DFT results

- tetragonal SnCdSSe in P4/mmm, at 1 GPa: LDA cell volume per atom 22.2 Å3/atom
- orthorhombic SnPbPF in Amm2: LDA cell volume per atom 21.2 Å3/atom
- orthorhombic MoPbO5 in Amm2: GGA-PBE cell volume per atom 16.1 Å3/atom
- trigonal Pb2Ag5O6 in P-31m, -0.5% biaxial strain in the (11-20) plane: PET-OMat-S (machine-learned potential) cell volume per atom 15.8 Å3/atom; vs experiment: unstrained Pb2Ag5O6 (P-31m): volume = 15.03 Å³/atom (diffraction)
- orthorhombic ZrAg2SrSe4 in Cmm2: AM05 cell volume per atom 24.3 Å3/atom
- cubic FeNi in Pm-3m: GGA-PBE cell volume per atom 11.7 Å3/atom; vs experiment: FeNi (P4/mmm): volume = 11.49 Å³/atom (diffraction)
- orthorhombic ZnCdTe2 in Pmm2, +1.5% biaxial strain in the (001) plane: PET-MAD-S 1.6 (machine-learned potential) cell volume per atom 32.1 Å3/atom
- L10 ZnPt, -1.2% biaxial strain in the (001) plane: GGA-PBEsol cell volume per atom 13.9 Å3/atom; vs experiment: unstrained ZnPt (P4/mmm): volume = 14.40 Å³/atom (diffraction)
- β-SbO2: MACE-MPA-0 (machine-learned potential) cell volume per atom 13.8 Å3/atom; vs experiment: volume = 12.66 Å³/atom (diffraction)
- InAgCs2Cl6 double perovskite: GGA-PBE cell volume per atom 30.2 Å3/atom; vs experiment: volume = 28.68 Å³/atom (213 K, diffraction)
- scheelite-type ZrSiO4, -2% biaxial strain in the (100) plane: PET-OMAD-S (machine-learned potential) cell volume per atom 9.5 Å3/atom; vs experiment: unstrained ZrSiO4 (I41/a): volume = 10.09 Å³/atom (diffraction)
- hexagonal Sn3Sb4 in P63/m: LDA cell volume per atom 36.9 Å3/atom